DFT results

Zn4NiAu (space group P4/mmm), on the lattice of Pt4NiAu / DFT (PBEsol) / lowest zone-centre optic mode frequency (negative when imaginary): 30.42 cm-1
Sn2Au (space group R-3m) / r2SCAN meta-GGA / lattice parameter a: 4.657 Å / lattice constant c: 12.13 Å / crystal density: 9.503 g/cm³ / nearest-neighbor distance averaged over all atoms: 2.896 Å [experimental value: Sn2Au (Pbca): density 10.168 g/cm³ (296.9 K, specific gravity of alloy at this composition)]
CdLa (space group Cmcm) / r2SCAN meta-GGA / volume: 30.2 Å^3/atom [experimental value: CdLa (Pm-3m): volume 29.66 Å³/atom (diffraction)]
HP-bismuth oxide (space group P31c) / HSE06 hybrid DFT / theoretical E_gap: 2.73 eV [experimental value: Bi2O3 (P21/c): band gap 2.8 eV (approximate)]
Hf2MoSiC4 (space group P3m1) / AM05 / average DOS within approximately ±0.2 eV of the Fermi level: 0.286 states/eV per atom
Mg2TeSe (space group P4/mmm), 1 + 1 superlattice / WC (remark: doubtful: it includes the strain energy of another functional's geometry) / formation enthalpy: -1.00 eV atom⁻¹
SnZnAg2S2Se2 (space group Fmm2) / r2SCAN+rVV10 (remark: doubtful: the gap is so narrow that the bands may be inverted) / hole effective mass (harmonic mean over directions): 0.141 mₑ
Sn2CdS2Se (space group P3m1) / PET-MAD-S 1.6 (machine-learned potential) / Hill-averaged shear modulus G_H: 20.01 GPa / Young's modulus (Voigt–Reuss–Hill average): 53.55 GPa / stiffness matrix element C11: 83.79 GPa / stiffness matrix element C12: 44.69 GPa / stiffness matrix element C13: 41.98 GPa / stiffness matrix element C33: 73.15 GPa
Mo2WTiSi8 (space group P4/mmm) / DFT (PBEsol) / bulk modulus B: 202 GPa
Zr2N (space group Pnnm) / HSE06 hybrid DFT / average DOS within approximately ±0.2 eV of the Fermi level: 0.350 states/eV per atom
AuCoP (space group P4/nmm) / r2SCAN meta-GGA / volume: 14.0 Å^3/atom
Ag2Si (space group Immm) / PET-OMAD-S (machine-learned potential) (remark: without LO-TO splitting) / highest-frequency Γ mode without LO–TO splitting: 180 cm-1
NbZr3Hf2N6 (space group P-62m) / TM / volume: 11.6 Å^3/atom
ordered Ca3Si0.5Ge0.5O (space group Imm2) / SevenNet-0 (machine-learned potential) / formation enthalpy: -1.55 eV atom⁻¹
RhMo (space group P4/mmm) / PET-OMAD-S (machine-learned potential) (remark: without LO-TO splitting) / highest-frequency Γ mode without LO–TO splitting: 201 cm-1
Mo3V2 (space group R-3m) / DFT (PBEsol) / average DOS within approximately ±0.2 eV of the Fermi level: 0.607 states/eV per atom / Hill-averaged shear modulus G_H: 96.81 GPa / Young's modulus (Voigt–Reuss–Hill average): 257.1 GPa / stiffness matrix element C11: 372.8 GPa / stiffness matrix element C12: 176.4 GPa / stiffness matrix element C13: 201.1 GPa
MoTi5C3N3 (space group P3m1) / DFT (PBEsol) (remark: without LO-TO splitting) / highest-frequency Γ mode without LO–TO splitting: 698 cm-1
CdI2-type nickel dioxide, uniaxial [1-100] strain of +1.6% / r2SCAN+D3(BJ) (remark: without LO-TO splitting) / highest-frequency Γ mode without LO–TO splitting: 675 cm-1
Ag2MgTe2 (space group P-3m1) / vdW-DF3-opt2 / volume: 25.1 Å^3/atom
SrPdCl6 (space group R-3) / HSE06 hybrid DFT / theoretical E_gap: 2.49 eV
AgBaN2 (space group P4/mmm) / DFT (PBEsol) / bulk modulus B: 84 GPa
TiCo2In (space group Fm-3m) / DFT (PBEsol) / lowest zone-centre optic mode frequency (negative when imaginary): 201.0 cm-1
AgIn2PSe2 (space group I-4m2), -1% biaxial strain in the (001) plane / HSE06 hybrid DFT / volume: 27.2 Å^3/atom
ordered Cd0.75Zn0.25Te (space group Amm2), uniaxial [100] strain of -3% / HSE06 hybrid DFT (remark: without LO-TO splitting) / highest-frequency Γ mode without LO–TO splitting: 162 cm-1
Pb2Zn2STe3 (space group Pm) / DFT-LDA (remark: doubtful: the gap is so narrow that the bands may be inverted) / m_e*: 0.11 mₑ
cubic iron(II,III) oxide / CHGNet 0.3.0 (machine-learned potential) / volume: 11.1 Å^3/atom [experimental value: volume 10.51 Å³/atom (14 K, diffraction)]
SnNi2Sb (space group P-6m2) / HSE06 hybrid DFT / stiffness matrix element C13: 101.5 GPa / stiffness matrix element C33: 168.9 GPa / stiffness matrix element C44: 84.01 GPa / Hill-averaged Poisson ratio: 0.324 / v_L (polycrystal): 4.728 km s⁻¹ / isotropic aggregate V_S: 2.415 km s⁻¹
Ag2ZnSiTe4 (space group I-4) / DFT (PBEsol) / lowest zone-centre optic mode frequency (negative when imaginary): 28.72 cm-1
FeAuO2 (space group R-3m) / DFT (PBEsol) (remark: doubtful: it relaxed to a cell whose proportions differ from the given one's by over 8%) / average DOS within approximately ±0.2 eV of the Fermi level: 0.855 states/eV per atom / mean Fermi speed: 1.329 10⁵ m/s / spin polarization around the Fermi energy: -88.30 % / maximum site-projected spin moment: 0.974 μ_B
Al3CuLa2 (space group Cm) / MACE-MPA-0 (machine-learned potential) / bulk modulus B: 53 GPa
ordered Mg0.8Hg0.2O (space group I4/m) / LAK / formation enthalpy: -2.31 eV atom⁻¹
ZrIrGe (space group P-6m2) / MACE-MPA-0 (machine-learned potential) / lowest zone-centre optic mode frequency (negative when imaginary): 81.54 cm-1